Computed values

Task: estimate the r2SCAN+rVV10 result for the V_S× defect (site 2 of 8) in Zn₆PbBeS₈ (Cm) (32-atom cell).
Answer: theoretical widest band gap in the vicinity of the Fermi level 1.307 eV and theoretical gap between the highest occupied and lowest unoccupied levels 1.307 eV

Task: estimate the DFT-HSE06 result for a two-dimensional (2D) nanosheet of AlNaP₂Se₆.
Answer: theoretical widest band gap in the vicinity of the Fermi level 3.158 eV and theoretical gap between the highest occupied and lowest unoccupied levels 3.158 eV

Q: What does DD-r2SCANH give for the Li_Ge defect in double perovskite La₂MgGeO₆ (1 in 4)?
A: The theoretical widest band gap in the vicinity of the Fermi level is 4.423 eV, the total spin magnetic moment of the cell is 3 μB and the largest single-site spin moment (m_max) is 0.416 μB.

Task: estimate the DFT-HSE06 result for the Al_Ge defect in a sheet of germanium selenide (6.25% Al).
Answer: theoretical widest band gap in the vicinity of the Fermi level 1.780 eV, theoretical gap between the highest occupied and lowest unoccupied levels 1.780 eV, total spin magnetic moment of the cell 1 μB and largest single-site spin moment (m_max) 0.174 μB

Q: What does r2SCAN+D3(BJ) give for Co substituting for S (site 1 of 3) in HfS3 (P21/m) (1 in 24)?
A: The theoretical widest band gap in the vicinity of the Fermi level is 0.414 eV and the theoretical gap between the highest occupied and lowest unoccupied levels is 0.414 eV.
Experimentally, undoped HfS3 (monoclinic P2_1/m, P21/m) has a band gap of 2.45 eV (single crystal, UV-VIS absorption).

Task: estimate the DFT-HSE06 result for the Zn_Ga defect (site 2 of 3) in ordered In₀.₅Ga₀.₅N (Pm) (1 in 6).
Answer: theoretical widest band gap in the vicinity of the Fermi level 1.068 eV and theoretical gap between the highest occupied and lowest unoccupied levels 0.000 eV
Measurements on In0.5Ga0.5N (alloy, wurtzite, P63mc) find a band gap of 1.75 eV (film, 295 K, optical absorption).

Q: What does DD-r2SCANH give for the Se_S defect (site 1 of 4) in InBi₃S₆ (Cmc2₁) (1 in 24)?
A: The theoretical widest band gap in the vicinity of the Fermi level is 2.141 eV and the theoretical gap between the highest occupied and lowest unoccupied levels is 2.141 eV.

Q: What does DFT-HSE06 give for GaBAs₂ (I4̄2d)?
A: The theoretical widest band gap in the vicinity of the Fermi level is 1.492 eV and the theoretical gap between the highest occupied and lowest unoccupied levels is 1.492 eV.

Task: estimate the DFT-HSE06 result for the Yb_Lu defect in zircon lutetium orthovanadate (1 in 6) (remark: doubtful: a hybrid seldom loses a moment, so this one has probably kept a false state from its start; 4f levels left out; 4f moments left out).
Answer: theoretical widest band gap in the vicinity of the Fermi level 4.477 eV, theoretical gap between the highest occupied and lowest unoccupied levels 4.477 eV, total spin magnetic moment of the cell 0.000 μB and largest single-site spin moment (m_max) 0.000 μB
In experiments on undoped LuVO4 (I41/amd), the band gap is 3.8 eV (single crystal).

Task: estimate the r2SCAN+D3(BJ)-ATM result for ordered Sr₀.₅Ca₀.₅O (P4/mmm).
Answer: theoretical widest band gap in the vicinity of the Fermi level 3.852 eV and theoretical gap between the highest occupied and lowest unoccupied levels 3.852 eV

Task: estimate the DFT (LDA) result for the V_Te× defect in Cd₂K₂STe₂ (C2/m) (28-atom cell).
Answer: theoretical widest band gap in the vicinity of the Fermi level 0.744 eV and theoretical gap between the highest occupied and lowest unoccupied levels 0.744 eV

Q: What does DD-r2SCANH give for the V_H× defect (11-fold site) in Ac₂SH₄ (R3̄m) (49-atom cell)?
A: The theoretical widest band gap in the vicinity of the Fermi level is 2.117 eV, the theoretical gap between the highest occupied and lowest unoccupied levels is 1.612 eV, the total spin magnetic moment of the cell is 1 μB and the largest single-site spin moment (m_max) is 0.077 μB.